Calculated properties

| compound | symmetry | case | theory | polycrystalline longitudinal sound velocity [km/s] | transverse sound velocity v_t of the polycrystalline aggregate [km/s] | Debye temperature from elastic wave velocities [K] | measured |
|---|---|---|---|---|---|---|---|
| cubic ordered Sn₀.₅Si₀.₅O₂ | F4̄3m, No. 216 | - | SevenNet-l3i5 (machine-learned potential) | 7.022 | 2.865 | 340.7 | - |
| cubic Hf₃NbO₈ | Pm3̄m, No. 221 | - | MACE-MPA-0 (machine-learned potential) | 6.454 | 3.286 | 495.5 | - |
| cubic perovskite TlMnF₃ | - | on the lattice of KMnF3 | MACE-MPA-0 (machine-learned potential) | 4.011 | 2.074 | 276.4 | - |
| cubic Al₃Ag | Pm3̄m, No. 221 | on the lattice of Pt3Ag | EAM (force field) | 6.011 | 3.157 | 425.6 | - |
| SnS | Fm-3m | on the lattice of SnSe | r²SCAN | 3.975 | 2.410 | 263.9 | unstrained SnS (Pnma): longitudinal speed of sound = 3715 m/s (ultrasonic pulse echo), transverse speed of sound = 1701 m/s (ultrasonic pulse echo); unstrained SnS (phase not stated): Debye temperature = 270 K (80 K) |
| rock-salt GeSe | Fm3̄m, No. 225 | - | r²SCAN | 4.779 | 2.959 | 346.5 | - |
| half-Heusler LuNiSb | F4̄3m, No. 216 | - | PET-OMat-S+D3(BJ) (machine-learned potential) | 4.457 | 2.670 | 325.8 | longitudinal speed of sound = 4.5 km/s (polycrystal, 295 K, ultrasonic pulse measurement), transverse speed of sound = 2.585 km/s (polycrystal, 295 K, ultrasonic pulse measurement) |
| zinc-blende ZnS | F4̄3m, No. 216 | - | Stillinger-Weber (force field) | 5.137 | 2.309 | 286.9 | longitudinal speed of sound = 5.38 km/s (sphalerite, isotropic polycrystalline average), transverse speed of sound = 2.56 km/s (sphalerite), Debye temperature = 310 K (sphalerite) |